First-principles data

When α′-digallium trisulfide (space group #9) is calculated with r2SCAN+rVV10 (remark: without LO-TO splitting), the top optical phonon is 406 cm-1. Experiment gives it a highest zone-centre phonon of 407 cm⁻¹ (powder, Raman scattering).
We ran r2SCAN+rVV10 on Na2SbBr4 (space group I4/mmm) and found that its energy of formation is -1.15 eV/atom.